Compound; Space group; Case; Theory; Result; observed
tetragonal EuOCl; P4/nmm; -; r2SCAN+rVV10; "largest atomic magnetic moment 6.03 μB; μ_0M 0.89 T; magnitude of the spin polarisation of the Fermi-level density of states 100 %; min(E_non-FM) − E_FM 7 meV per magnetic atom"; -
tetragonal LaAlSi; I4_1md; -; r2SCAN; "density 4.67 g/cm3; cohesive energy (E_coh) 4.81 eV/atom; electronic density of states at the Fermi level N(E_F) 0.11 per eV per atom"; -
tetragonal LiNi2O2F; P4/nmm; -; r2SCAN+U; net spin moment 0.00 μB/atom; -
La5Fe2B6; R-3m; -; r2SCAN; "density 6.38 g/cm3; ΔE vs. competing phases 21 meV/atom; cohesive energy (E_coh) 5.43 eV/atom; electronic density of states at the Fermi level N(E_F) 0.44 per eV per atom"; -
CaCr3O4; Pm-3n; -; PBE; net spin moment 0.00 μB/atom; -
tetragonal DyAgSb2; P4/nmm; -; r2SCAN; average volume per atom 24.5 Å3/atom; volume = 23.78 Å³/atom (diffraction)
TlMnO3; R-3; -; r2SCAN+U; net spin moment 0.80 μB/atom; -
rhombohedral TlBiF6; R-3; -; r2SCAN; formation energy from the elements -2.09 eV/atom; -
rhombohedral FePdO2; R-3m; -; r2SCAN+U; "density 6.87 g/cm3; ΔE vs. competing phases 65 meV/atom; electronic density of states at the Fermi level N(E_F) 0.13 per eV per atom"; -
Sr2LaGaS5; Fmmm; -; r2SCAN; average volume per atom 24.0 Å3/atom; -
monoclinic Lu2MgTiO6; P2_1/c; -; HSE06; calculated direct band gap 5.16 eV; -
rhombohedral CaNiTc2O6; R3; -; r2SCAN+U; formation energy from the elements -1.97 eV/atom; -
Mn9Be5Si13; I4mm; double counting: fixed, kelvin: 600; PBEsol+DMFT at 600 K with a fixed double counting, paramagnetic; γ per formula unit (DMFT) 30.5 mJ/(mol K²); -
hexagonal Ti2NiP2; P6_3/mmc; -; r2SCAN; average volume per atom 13.9 Å3/atom; -
Lu2I2BrCl3; C2; -; HSE06; calculated VBM–CBM gap 4.49 eV; -
tetragonal Zr3NbO8; I-42m; -; HSE06; calculated VBM–CBM gap 1.56 eV; -
CrAsTe3; R3m; -; r2SCAN+rVV10; "density 6.39 g/cm3; ΔE vs. competing phases 16 meV/atom; cohesive energy (E_coh) 3.08 eV/atom"; -
tsumoite (BiTe); -; -; vdW-DF-cx; formation energy from the elements -0.18 eV/atom; formation enthalpy = -0.1762 eV/atom (298 K, EMF of concentration cells)
trigonal BiTiOsO6; P312; -; r2SCAN; average volume per atom 12.8 Å3/atom; -
cubic LiEuCdGe; F-43m; -; r2SCAN; bulk elastic modulus 39 GPa; -
orthorhombic Ba2BiInSe5; Cmc2_1; -; r2SCAN; net spin moment 0.00 μB/atom; -
tetragonal Nb2W3S2; I4/mmm; -; r2SCAN+rVV10; average volume per atom 16.5 Å3/atom; -
orthorhombic KCo3GeAs2; Fmmm; -; r2SCAN; "density 5.02 g/cm3; ΔE vs. competing phases 139 meV/atom; cohesive energy (E_coh) 3.68 eV/atom; electronic density of states at the Fermi level N(E_F) 0.32 per eV per atom"; -
Ti2ZnH2; I4/mmm; -; r2SCAN+D3; net spin moment 0.07 μB/atom; -